DFT results

[r2SCAN+rVV10] ordered WS0.5Se1.5 in P-6m2, #187, neutral selenium vacancy (V_Se) (site 1 of 3), 36 atoms per supercell: computed maximum gap around the Fermi energy = 0.583 eV, computed energy gap between occupied and unoccupied states = 0.583 eV
[PBE] potassium hexafluoroplatinate(IV) in P-3m1, #164, substitutional cesium impurity at the potassium site (Cs_K), site fraction 1/12: computed maximum gap around the Fermi energy = 2.515 eV, computed energy gap between occupied and unoccupied states = 2.515 eV
[WC] rocksalt sodium chloride, substitutional bromine impurity at the chlorine site (Br_Cl), site fraction 1/16: computed maximum gap around the Fermi energy = 4.934 eV, computed energy gap between occupied and unoccupied states = 4.934 eV; vs measured: undoped NaCl (Fm-3m): band gap 9.0 eV
[PW91] ordered Sc0.5In0.5N in P3m1, #156, neutral indium vacancy (V_In), -2% biaxial strain in the (0001) plane, 36-atom supercell: computed maximum gap around the Fermi energy = 1.078 eV, computed energy gap between occupied and unoccupied states = 0.184 eV
[TASK] lithium fluoride in Fm-3m, #225, substitutional sulfur impurity at the fluorine site (S_F), site fraction 1/27: computed maximum gap around the Fermi energy = 9.440 eV, computed energy gap between occupied and unoccupied states = 0.000 eV; vs measured: undoped LiF (NaCl structure, Fm-3m): band gap 13.6 eV
[HSE06@PBE] ordered Ge0.5Si0.5C in R3m, #160: computed maximum gap around the Fermi energy = 2.284 eV, computed energy gap between occupied and unoccupied states = 2.284 eV
[B3LYP] Mg2GeSiO6 in R3, #146: computed maximum gap around the Fermi energy = 6.560 eV, computed energy gap between occupied and unoccupied states = 6.560 eV
[PBE] ordered Mg0.2Zn0.8O in Cm, #8, substitutional gallium impurity at the zinc site (Ga_Zn) (site 3 of 4), site fraction 1/12: computed maximum gap around the Fermi energy = 1.056 eV, computed energy gap between occupied and unoccupied states = 0.000 eV; vs measured: Mg0.2Zn0.8O (wurtzite, P63mc): band gap 3.58 eV (film, 300 K, UV-Vis transmittance and reflectance)